DFT results

Compound & Space group & System & measured & Functional & Result \\
\hline
TaFe6In6 & P6/mmm & - & - & DFT-PBE & largest single-site spin moment (m_max) 2.330 μ_B \\
HfZr2S6 & P-3m1 & -3% (0001) biaxial strain & - & rev-vdW-DF2 & strain energy 19.09 meV atom⁻¹; mean biaxial stress (tension positive) -3.781 GPa \\
ZrTi7N8 & P2/m & +1.2% uniaxial strain along [001] & - & DFT-PBEsol & average DOS within approximately ±0.4 eV of the Fermi level 0.398 states/eV per atom; strain energy 1.733 meV atom⁻¹; axial stress under uniaxial loading (tensile positive) 4.966 GPa \\
CuSe & P63mc & - & CuSe (P63/mmc): volume 19.31 Å³/atom (diffraction) & PBE+D3(BJ) & volume per atom 20 Å3/atom \\